Calculated properties

EAM (force field) run on FeNi2 (space group P-6m2, hexagonal) finished: elastic constant C44 = 41.18 GPa, highest zone-centre vibration of the computed cell = 294.0 cm⁻¹, Poisson's ratio (Hill average) = 0.330, longitudinal speed of sound in a polycrystal = 5.008 km/s, transverse speed of sound in a polycrystal = 2.521 km/s, elastic Debye temperature = 376.2 K
PBE+D3(BJ) run on ZrTiSe4 (space group P-3m1, trigonal), 1 + 1 superlattice finished: density of states within about 0.4 eV of the Fermi level = 0.270 states/eV per atom
RPBE run on Cd3STeSe (space group Pmm2, orthorhombic), 1 + 1 superlattice finished: calculated band gap = 0.8 eV
r2SCAN+rVV10 run on WTe2, sheet finished: formation energy = 0.0 eV/atom
LDA (VWN) run on TiZrN2 (space group P-6m2, hexagonal) finished: density of states within about 0.4 eV of the Fermi level = 0.295 states/eV per atom
GGA-PBEsol run on Fe2PtNi (space group P4/mmm) finished: density = 12.49 g/cm³, mean distance to the nearest neighbour = 2.571 Å, lattice constant a = 3.635 Å, lattice constant c = 3.676 Å, mean distance from Pt to its 12 nearest neighbours = 2.580 Å
LDA run on RuIr (space group P4/mmm, tetragonal), 1 + 1 superlattice finished: resistivity times mean free path, ρλ (along c) = 4.071 10⁻¹⁶ Ω m²
r²SCAN run on chalcopyrite MgGeP2 finished: density = 3.000 g/cm³, mean distance to the nearest neighbour = 2.382 Å, lattice constant a = 5.757 Å, lattice constant c = 10.62 Å, mean distance from P to its 4 nearest neighbours = 2.434 Å [lab value: MgGeP2 (sphalerite, F-43m): density = 2.92 g/cm³ (298 K, X-ray)]
optB86b-vdW run on WSeTe, sheet, two layers, turned 180°, Se over a hollow (remark: doubtful) finished: electron affinity = 3.3 eV
LDA run on TiCl4 (space group P2/c, monoclinic) finished: volume = 22 Å³/atom [lab value: TiCl4 (P21/c): volume = 29.62 Å³/atom (150 K, diffraction)]
GGA-PBE run on orthorhombic PdGe finished: density of states within about 0.4 eV of the Fermi level = 0.290 states/eV per atom
GGA-PBE run on HfCoNi (space group P-4m2), 2 + 2 superlattice finished: density = 12.00 g/cm³, mean distance to the nearest neighbour = 2.560 Å, lattice constant a = 4.870 Å, lattice constant c = 6.910 Å, mean distance from Ni to its 6 nearest neighbours = 2.444 Å, mean distance from Co to its 6 nearest neighbours = 2.431 Å
r²SCAN run on SnPtS4 (space group C2/m, monoclinic) (remark: doubtful: it includes the strain energy of another functional's geometry) finished: formation energy = -0.5 eV/atom
LDA run on Bi2Se2Te, atomically thin sheet, two layers, turned 180°, Se over Bi finished: binding energy of the two layers = 0.291 J/m²
optB86b-vdW run on WSTe, atomically thin sheet, two layers, parallel, S over W (remark: doubtful) finished: ionization potential = 3.4 eV
PET-OMAD-S (machine-learned potential) run on alpha-CsSnBr3 finished: formation energy = -1.3 eV/atom